Simulation summary

When SiO2 (silicon dioxide) (P6_322) (uniaxially strained by -2.4% along [0001]) is calculated with rigid-ion Morse (force field) (remark: doubtful), the total energy per atom referenced to zero strain is 6.173 meV atom⁻¹ and the axial stress under uniaxial loading (tensile positive) is -4.817 GPa.

We ran r2SCAN on Hg4S3Se (P-4m2) and found that its theoretical band gap Eg is 0.00 eV.

We ran HSE06 on Gd2CN2O2 (P-3m1) (-0.75% biaxial strain in the (0001) plane) and found that its net magnetic moment μ is 2.00 μB/atom.

We ran PBEsol on CuW5 (P4/mmm) and found that its DOS within ~0.2 eV of EF is 0.603 states/eV per atom.

When GeSbSe (C2/m) is calculated with r²SCAN+D3(BJ), the cell length a is 11.62 angstrom, the cell parameter along the b axis is 4.141 angstrom, the lattice parameter c is 7.054 angstrom, the ρ_calc is 5.352 g cm⁻³, the mean nearest-neighbour distance is 2.486 angstrom and the lattice angle β of the conventional cell is 91.03 °.

We ran N12 on In3GaN3Sb (P3m1) (+1.5% uniaxial strain along [0001], other dimensions held) and found that its DOS within ~0.2 eV of EF is 0.200 states/eV per atom.

When AlCuFe (P4/nmm) (ferromagnetic alignment) is calculated with WC, the cell volume per atom is 12.1 Å³/atom.

When HfSc2CdO6 (P-6m2) is calculated with r²SCAN+rVV10, the DOS within ~0.2 eV of EF is 0.101 states/eV per atom.

We ran PBEsol on BiBa4I5 (Immm) and found that its electron band mass is 0.39 m0.

We ran PBEsol on ordered Li4Sn0.5Ge0.5O4 (Amm2) and found that its electron band mass is 0.58 m0.

When NaBaAgSnS4 (I-4) is calculated with HSE06, the formation enthalpy is -1.09 eV atom⁻¹.

We ran HSE06 on LaCoPdSb2 (P4/nmm) and found that its DOS within ~0.2 eV of EF is 0.295 states/eV per atom.

We ran HSE06 on GaNiPtIr (P4/nmm) and found that its theoretical band gap Eg is 0.00 eV.

We ran r²SCAN+D3(BJ) on C22H8S6 (P-1) (under 0.5 GPa) and found that its cell length a is 3.799 angstrom, its cell parameter along the b axis is 13.97 angstrom, its lattice parameter c is 16.46 angstrom, its ρ_calc is 1.860 g cm⁻³, its mean nearest-neighbour distance is 1.312 angstrom and its d_min(H–first shell) is 1.080 angstrom. Measurements on C22H8S6 (P-1) find a = 3.894, b = 14.334, c = 16.551 Å (single crystal, 298 K, single-crystal X-ray diffraction, on the paper's own axes).

We ran HISS on Ag2Co5Ir (Amm2) (uniaxially strained by -1% along [001]) and found that its DOS within ~0.2 eV of EF is 0.321 states/eV per atom, its degree of spin polarisation around EF is -40.04 % and its maximum local spin moment is 2.099 Bohr magnetons.

We ran PET-OMat-S (machine-learned potential) on SrCoPdO6 (P312) (remark: without LO-TO splitting) and found that its top zone-centre optical mode is 597 1/cm.

We ran PBEsol+SOC on SnZr4C2Se (P-6m2) ((0001)-plane biaxial strain: -2.25%) and found that its DOS within ~0.2 eV of EF is 0.324 states/eV per atom.

When Rh4VTi3 (I4/mmm) is calculated with HISS, the theoretical band gap Eg is 0.00 eV.

When AgAlS2 (P3m1) (+3% shear strain between [1-100] and [0001]) is calculated with LDA (remark: doubtful), the electron band mass is 0.36 m0.

We ran PBEsol on MnTi2F9 (P-3m1) and found that its DOS within ~0.4 eV of EF is 0.430 states/eV per atom, its degree of spin polarisation around EF is 72.62 %, its Hill shear modulus is 33.97 GPa, its VRH-averaged elastic modulus E is 90.55 GPa, its c11 is 134.3 GPa and its c12 is 55.66 GPa.

We ran HSE06 on Cs2CaZn2S4 (C2/m) and found that its electron band mass is 0.29 m0.

When AlWO4 (Cmmm) (uniaxially strained by +0.75% along [010]) is calculated with PET-OMAD-S (machine-learned potential), the total energy per atom referenced to zero strain is 0.734 meV atom⁻¹ and the axial stress under uniaxial loading (tensile positive) is 2.959 GPa.

We ran rSCAN on TiCuN2 (Pnma) and found that its DOS within ~0.4 eV of EF is 0.253 states/eV per atom.

We ran r2SCAN on ordered Mg0.5Zn0.5Al2O4 (F-43m) (under 8 GPa) and found that its cell volume per atom is 9.1 Å³/atom.

We ran HSE06 on Au3K2CsC6 (C2/m) and found that its theoretical band gap Eg is 3.05 eV.

We ran PBEsol on U2RuGa8 (P4/mmm) (+2.4% uniaxial strain along [001]) (remark: not the ground state) and found that its cell length a is 4.213 angstrom, its lattice parameter c is 11.13 angstrom, its ρ_calc is 9.544 g cm⁻³, its mean nearest-neighbour distance is 2.756 angstrom, its d_min(U–first shell) is 2.948 angstrom and its distance from U to its farthest first-shell neighbor is 3.438 angstrom. Experiment gives unstrained U2RuGa8 (P4/mmm) a = 4.293, c = 11.059 Å (diffraction).

We ran HSE06 on K2BaIrO4 (I-4m2) and found that its net magnetic moment μ is 0.00 μB/atom.

We ran PBEsol on In2Co3Pd2 (C2/m) and found that its B0 is 151 GPa.

We ran PBEsol on Mn2CaP2 (P-3m1) and found that its cell volume per atom is 16.1 Å³/atom.

We ran HSE06 on RuTi2C (P6_3/mmc) and found that its theoretical band gap Eg is 0.00 eV.

We ran PBEsol on FrK2AgAu2Bi2 (C2/m) and found that its cell volume per atom is 32.3 Å³/atom.

When Cu4Rh5 (I4/mmm) is calculated with r2SCAN, the ρ_calc is 10.95 g cm⁻³, the mean nearest-neighbour distance is 2.618 angstrom, the cell length a is 7.895 angstrom, the lattice parameter c is 3.739 angstrom and the average distance from the Cu site to its 12 nearest neighbors is 2.634 angstrom.